Calculated properties

As measured, Sr2CaWO6 (P21/c) has a band gap of 3.6 eV (powder, diffuse reflectance).
Task: estimate the r²SCAN result for tetragonal double perovskite Sr₂CaWO₆.
Answer: computed bandgap energy 3.51 eV

Task: estimate the the study of a defect (r2SCAN, against HSE06's band edges) result for a Fᵢ center in ordered Hf₀.₇₅Zr₀.₂₅O₂ (P-1).
Answer: E_f(defect) at EF = (EV + EC)/2 for the most favorable chemical potentials 1.14 eV and midgap interstitial formation energy E_form relative to the elemental phase -1.66 eV

Task: estimate the r²SCAN result for Zr₂ZnAl₃ (R-3m).
Answer: elongation ratio of the Wulff shape 1.05, flatness of the equilibrium crystal shape 1, surface energy weighted by Wulff facet area fractions 1.85 J/m², 5 nm particle formation energy -0.336 eV/atom and equilibrium morphology sphericity 0.97

Task: estimate the r²SCAN result for a neutral V_In center in Ag₂In₂TeS₃ (C2) (under indium-rich conditions).
Answer: formation energy E_f 3.73 eV

Task: estimate the r²SCAN result for Gd₂₄Ga₇AlO₄₈ (Cm).
Answer: bulk elastic modulus 145 GPa

Task: estimate the RPBE result for a (0001) slab of Ti₂TaAlC₂ (P6₃/mmc).
Answer: RPBE adsorption energy of Cl -2.742 eV

Task: estimate the r²SCAN result for Fe₂Ni₃ (C2/m).
Answer: enthalpy of formation -0.07 eV/atom

Task: estimate the r²SCAN result for a (010) slab of Hf₃Zr₆O (Cmc2₁).
Answer: γ_surf 1.93 J/m²

Task: estimate the r²SCAN result for a neutral V_Cu center in CuAlOSe (P4/nmm).
Answer: vacancy-induced Δμ_tot 0.00 μ_B

Task: estimate the r²SCAN result for CaFe2O4-type BaHo₂O₄.
Answer: high-frequency relative permittivity 4.03, lowest zone-centre optical mode frequency 51 cm⁻¹ and highest optical phonon frequency for q → 0 including the nonanalytic term 580 cm⁻¹

Q: What does the study of doping limits (r2SCAN+rVV10, against HSE06's band edges) give for Cu₂GaBSe₄ (I-4)?
A: The n-type pinning energy below the CBM is 1.47 eV, the p-type pinning level E_pin − E_VBM is -0.46 eV and the minimum of the electron and hole doping limits is -0.46 eV.

Q: What does r²SCAN give for TiNbOs (Cmcm)?
A: The density ρ is 11.61 g cm⁻³, the energy relative to competing phases is 7 meV atom⁻¹, the cohesive energy of the solid is 6.94 eV/atom and the D(EF) is 0.37 per eV per atom.

Q: What does r²SCAN give for a (11-2) slab of La₂Mo₃O₁₂ (C2/c)?
A: The γ_surf is 0.54 J/m².

Q: What does r²SCAN give for a (011) slab of TiVO₄ (C222₁)?
A: The γ_surf is 0.87 J/m².

Q: What does the study of doping limits (r2SCAN, against HSE06's band edges) give for CdGa4Sb4S (R3m)?
A: The n-type pinning energy below the CBM is -0.115 eV and the p-type pinning level E_pin − E_VBM is -0.62 eV.

Task: estimate the the study of a defect in HSE06 (with r2SCAN's lattice and size correction) result for a Mg_Si center in 24R-SiC.
Answer: donor ionisation energy EC − ED calculated with HSE06 2.40 eV, defect acceptor ionization energy EA − EV calculated with HSE06 0.80 eV and deepest defect transition level measured from the nearer of the VBM and CBM (HSE06) 1.26 eV

Task: estimate the r²SCAN result for a Pᵢ center in Zr₃Al₃C₅ (P6₃/mmc).
Answer: total magnetic moment of the cell with one extra P atom relative to the pristine cell 0.00 μ_B

Q: What does an estimate of Ce³⁺'s light (PBEsol ΔSCF and a learned potential's force constants) give for NaGdS2 (R-3m)?
A: The Ce(III) luminescence Stokes shift (est.) is 0.22 eV and the est. emission FWHM per band (Ce³⁺ doublet, 300 K) is 189 meV.

Task: estimate the r²SCAN result for Rb2ZnSnSe4 (I-4).
Answer: enthalpy of formation -1.00 eV/atom

Task: estimate the r²SCAN result for a (110) slab of CuZnSb (F-43m).
Answer: γ_surf 0.67 J/m²

Q: What does r2SCAN+rVV10 give for VTeSe (R3m)?
A: The density ρ is 6.20 g cm⁻³, the energy relative to competing phases is 127 meV atom⁻¹, the cohesive energy of the solid is 4.00 eV/atom and the D(EF) is 0.14 per eV per atom.

Task: estimate the PBEsol result for a (02-21) slab of HfNi₆Si₄ (R-3m) (ISPIN = 1).
Answer: electron work function 4.70 eV

Q: What does r²SCAN give for the (010) surface of ReCd11As24 (C222)?
A: The γ_surf is 0.58 J/m².

Task: estimate the r²SCAN result for Mo₃Al₂Si₄ (C2).
Answer: rigidity modulus 147 GPa and modulus of elasticity 355 GPa

Q: What does RPBE give for a (110) slab of LaAu₁₁Zn (C2/m) (slab: large)?
A: The RPBE adsorption energy of H is -0.04 eV, the RPBE adsorption energy of Cl is -1.31 eV and the hydrogen adsorption energy minus chlorine adsorption energy calculated with the RPBE functional is 1.26 eV.

Q: What does r2SCAN+rVV10 give for La₂Ir₂Sn (P4/mbm)?
A: The surface energy of the most stable facet and termination is 0.73 J/m² and the work function of the most stable termination of the lowest-energy surface is 2.47 eV.

Task: estimate the r²SCAN result for a (110) slab of LaMgSi₂ (I4₁/amd).
Answer: electron work function 3.66 eV

Q: What does PBEsol give for a (20-1) slab of La₃CoGe₃ (C2/m) (ISPIN = 1)?
A: The electron work function is 2.23 eV.

In experiments on CaSnO3 (Pnma), the shear modulus is 89.3 GPa (powder, ultrasonic interferometry).
Task: estimate the r2SCAN+rVV10 result for ilmenite-type CaSnO₃.
Answer: rigidity modulus 62 GPa and modulus of elasticity 162 GPa

Task: estimate the r2SCAN+rVV10 result for a (110) slab of Ag₃Sn₂Si₃P₆ (I-43m) (remark: a learned potential puts a cut that couldn't be used 0.14 J/m² lower).
Answer: depth of the conduction band minimum below the vacuum level in semilocal DFT 4.78 eV and depth of the valence band maximum below the vacuum level in semilocal DFT 5.11 eV

As measured, Bi2O2Se (I4/mmm) has an ionisation energy of 5.1 eV (n-type, valence band level).
Q: What does HSE06, as a correction to r2SCAN+rVV10 give for the (001) surface of Bi2O2Se (I4/mmm) (remark: about 1.2 eV less on a face of like energy)?
A: The HSE06 ionisation potential (IP) is 5.82 eV and the electron affinity (EA) from the HSE06 hybrid functional is 4.72 eV.

Task: estimate the r2SCAN+U result for Cr8Ti7SnF48 (I4/mmm).
Answer: computed bandgap energy 0.41 eV